crystal	space group	case	theory	remark	calculated band gap [eV]	measured
Hg4Se4SnTe	R3m	at the lattice parameters of Cd4SnSe4Te	GGA-PBE	-	0.00	-
RuFe2Ni	P4/mmm	at 20 GPa	DFT-LDA	-	0.00	-
AlBi2O6Sc	P4/mmm	-	GLLB-SC	-	2.83	-
OPb2Se	P-4m2	at the lattice parameters of Pb2OS	r²SCAN+rVV10	-	0.00	-
CGe9	Imm2	-	PBE+rVV10L	-	0.00	-
Hf2O8TiZr	I-42m	-	GW (G₀W₀@PBE)	-	5.32	-
AlAsIn2P2	P3m1	-	PBE+D4	-	0.59	-
GaB3SbAs3	R3m	-	HSE03	doubtful: the step to a band edge, which was taken from another method's bands, may not hold here	0.25	-
Bi2STe2	R3m	-	HSE06@PBE	-	0.96	Bi2STe2 (R-3m): band gap = 0.22 eV (polycrystal, from the Seebeck coefficient against temperature)
Hf4S10Zr	-	two-dimensional crystal, +1% in-plane uniaxial strain perpendicular to the shortest lattice vector	DFT-LDA	-	0.98	-
Al8As7Sb	Pm	-2.4% uniaxial strain along [010]	HSEsol	-	1.64	-
tetragonal rutile tin dioxide	-	under biaxial strain of +2.4% in the (110) plane	HSEsol	-	2.16	unstrained SnO2 (P42/mnm): band gap = 3.6 eV (bulk)
EuTe	Fm-3m	-	SCAN	-	0.00	band gap = 2.0 eV (NaCl type, 4f to 5d(t2g) conduction band)
boron nitride (BN)	-	two-dimensional crystal, uniaxially strained by +2.4% along a shortest lattice vector, transverse dimensions unchanged	non-SCC DFTB+LJ (tight binding)	-	3.90	-
WO3	Pm-3m	-	PBE0@PBE	-	2.83	WO3 (monoclinic, P21/c): band gap = 2.8 eV
CdNiTiTe4	-	sheet, +1% biaxial strain in its plane	WC	-	0.00	-
KCsClI	P4/mmm	-	WC	-	4.22	-
GaSnP2	R-3m	at 7.5 GPa	r2SCAN meta-GGA	-	0.00	-
AlCs2H6Na	Fm-3m	-	HSE03	-	3.09	-
alpha-lithium aluminate	-	[0001] axis strained uniaxially by -1%	GW (G₀W₀@PBE)	-	8.98	-
Ag2Ni3Sn2	C2/m	-1.5% uniaxial strain along [010]	GGA-PBE	-	0.00	-
TaTiW	P3m1	-	GGA-PBEsol	-	0.00	-
HgSeTeZn	P3m1	under biaxial strain of +1.5% in the (11-20) plane	DFT-LDA	-	0.00	-
AsIn6P5	Cm	-	DFT-LDA	-	0.15	-